Computed values

* Ga1 In1 O6 Sc2 in #146, (11-20)-plane biaxial strain: -2%: DFT (PBEsol) volume 11.1 A^3/atom
* Bi1 Br8 Nb1 in #12: PBE+D3(BJ) volume 32.2 A^3/atom
* Al1 Ga1 In2 O6 in #146, biaxially strained by +1.6% in the (0001) plane, cell otherwise fixed: MACE-MPA-0 (machine-learned potential) E_strain 8.009 meV/atom, average in-plane stress (tensile positive) 6.897 GPa
* wurtzite CuI, +1% strain applied along the [0001] axis: DFT (PBE) E_strain 0.460 meV/atom, stress along the uniaxial loading direction (positive for tension) 0.598 GPa
* Be1 Ga2 O4 in #11, (001)-plane biaxial strain: +1.2%: DFT (r2SCAN) volume 11.4 A^3/atom
* wurtzite CdS in #186, [11-20]–[0001] shear strain: +2.25%: DFT (PBE) direction-averaged hole mass mh (harmonic mean) 0.346 m₀, E_strain 0.609 meV/atom, stress in shear 0.336 GPa; vs experimental value: unstrained CdS (P63mc): hole mass = 0.8 m_e (300 K)
* In2 Sn1 Te4 in #166: rev-vdW-DF2 volume 31.6 A^3/atom
* Co1 I1 Ni1 P1 in #156, in the unit cell of CoNiPBr: DFT (PBE) mean density of states in a window of roughly ±0.2 eV centred on EF 0.698 states/eV per atom, average vF 3.182 10⁵ m/s, spin polarization ratio near the Fermi energy -8.95 %, maximum local spin moment 1.489 Bohr magnetons
* 2H-SiC in P63mc, -1% uniaxial strain along [0001]: DFT (PBEsol) volume 10.3 A^3/atom; vs experimental value: unstrained SiC (P63mc): volume = 10.34 Å³/atom (diffraction)
* Ge1 O4 Si1 in #44: DFT (PBE) calculated band-gap energy 2.90 eV
* Al1 O3 Sc1 in #161: DFT (r2SCAN) volume 9.8 A^3/atom; vs experimental value: Al1 O3 Sc1 (Pnma): volume = 9.30 Å³/atom (283 K, diffraction)
* Ag1 Cl6 Cs2 Sc1 in #123: hybrid DFT (HSE06) (remark: doubtful: the gap is so narrow that the bands may be crossed or inverted) calculated band-gap energy 0.13 eV
* Ca1 Ir1 O3 in #63, pressure: 12 GPa: optB88-vdW (remark: doubtful) mean density of states in a window of roughly ±0.2 eV centred on EF 0.647 states/eV per atom, maximum local spin moment 0.001 Bohr magnetons
* hcp Pd, (10-10)-plane biaxial strain: -2%: DFT (r2SCAN) mean density of states in a window of roughly ±0.2 eV centred on EF 2.183 states/eV per atom, E_strain 6.475 meV/atom, average in-plane stress (tensile positive) -3.492 GPa
* Ga3 In1 O6 in #146, -2.25% strain applied along the [0001] axis: PET-MAD-S 1.6+D3(BJ) (machine-learned potential) volume 10.1 A^3/atom
* Ge1 O4 Sn1 in #65: HSE03 calculated direct band gap 2.091 eV
* Be5S4Se in I-4m2: DFT (PBEsol) calculated direct band gap 2.798 eV
* Ag1 In1 Te4 Zn2 in #121: DFT (PBEsol) lattice constant a 6.237 angstrom, unit-cell edge length c 12.50 angstrom, theoretical density 5.899 g/cm^3, mean nearest-neighbour distance 2.675 angstrom
* Co3Pd in C2/m, -0.75% biaxial strain in the (001) plane: DFT (PBEsol) lattice constant a 8.727 angstrom, length of lattice vector b 5.063 angstrom, unit-cell edge length c 4.383 angstrom, theoretical density 10.27 g/cm^3, mean nearest-neighbour distance 2.431 angstrom, minimum first-shell distance around Co 2.389 angstrom
* O8 Si3 Ti1 in #65: DFT (PBE) E_form -1.97 eV per atom
* Cd5 Mg1 S6 in #157, +1% strain applied along the [0001] axis: DFT (r2SCAN) effective mass of electrons 0.19 m₀
* AgSe2NbO7 in Cmcm: SCAN (remark: doubtful: it includes the strain energy of another functional's geometry) E_form -1.47 eV per atom
* Al1 P2 Sc1 in #156: WC volume 23.0 A^3/atom
* Cd4 S3 Se1 in #6: DFT (PBEsol) direction-averaged hole mass mh (harmonic mean) 0.264 m₀